When the (110) surface of Fe6CoPt2Ni (P4mm) (5.8 Å film) is calculated with HSE06 hybrid DFT, the computed band gap is 0.00 eV.

When ordered Mg0.5Zn0.5Te (#31) is calculated with r2SCAN meta-GGA, the computed band gap is 2.33 eV.

We ran r2SCAN meta-GGA on the As3 Ba2 Ta1 (100) surface (#63) (film 19.2 angstroms in thickness) and found that its computed band gap is 0.00 eV.

When the ordered In0.5Al0.5P0.5Sb0.5 (010) surface (#11) (film 9.9 angstroms in thickness) is calculated with DFT-LDA, the computed band gap is 0.00 eV.

When ordered Mg0.25Cd0.75Te0.5Se0.5 (#35) is calculated with LDA (VWN), the computed band gap is 0.63 eV.

When MoPt5Cu4 (P4/mmm) is calculated with HSEsol, the computed band gap is 0.00 eV.

We ran r2SCAN+D3(BJ) on the Cu2 Sc2 Zn3 (100) surface (#12) (film 12.5 angstroms in thickness) and found that its computed band gap is 0.00 eV.

When a (001) film of PtCu2 (about 11 Å thick, with Ni for the outermost Cu) is calculated with HSE06 hybrid DFT, the computed band gap is 0.00 eV.

We ran sX-LDA on the Cs1 H1 Se1 (11-20) surface (#160) (film 16.8 angstroms in thickness) and found that its computed band gap is 3.18 eV.

When Cu8 P1 (#139) is calculated with HSE06 hybrid DFT, the computed band gap is 0.00 eV.

When the B2 Co1 La1 Ru1 (100) surface (#119) (film 7.5 angstroms in thickness) is calculated with HISS+SOC, the computed band gap is 0.00 eV.

When CrFeCo2 (C2/m) is calculated with GGA-PBEsol, the computed band gap is 0.00 eV.

When the tetragonal AgGaS2 (110) surface (film 16.0 angstroms in thickness) is calculated with DFT-LDA, the computed band gap is 1.34 eV. In the lab, bulk AgGaS2 (I-42d) shows a band gap of 2.58 eV.

We ran HSE06 hybrid DFT on AlSb (P42/mnm) and found that its computed band gap is 1.34 eV. In the lab, AlSb (F-43m) shows a band gap of 1.6 eV.

We ran HSE06 hybrid DFT on the Ge3 Y2 (001) surface (#71) (film 12.5 angstroms in thickness) and found that its computed band gap is 0.00 eV.

When the Co1 P2 U1 (100) surface (#129) (film 3.7 angstroms in thickness) is calculated with PBEsol+SOC, the computed band gap is 0.00 eV.

When Sc4 Zn1 Zr1 (#123) is calculated with HISS, the computed band gap is 0.00 eV.

When the Pd5 Sn1 (110) surface (#67) (film 6.8 angstroms in thickness) is calculated with HSE06 hybrid DFT, the computed band gap is 0.00 eV.

We ran MS0 on the ordered In0.8Ga0.2As (100) surface (#82) (film 4.7 angstroms in thickness) and found that its computed band gap is 0.00 eV. When In0.8Ga0.2As (alloy, F-43m) is measured, the band gap is 0.51 eV (film, 300 K, direct, epitaxial single crystal on (100) GaAs, n = 1e17 to 1e18 cm-3, electroreflectance).

When Ag1 Cs3 O1 (#194) is calculated with r2SCAN meta-GGA, the computed band gap is 1.68 eV.

When a freestanding sheet of Hf1 S4 Sn1 (#15) (1L) is calculated with WC, the computed band gap is 0.94 eV.

We ran HSE06 hybrid DFT on hexagonal ZrO (P-62m) and found that its computed band gap is 0.00 eV.

When the Cd1 Hg2 Se2 Te1 (110) surface (#36) (film 19.8 angstroms in thickness) is calculated with HSE06 hybrid DFT, the computed band gap is 1.02 eV.

We ran HISS+SOC on the Br4 Cs5 H1 (001) surface (#139) (film 17.6 angstroms in thickness) and found that its computed band gap is 3.90 eV.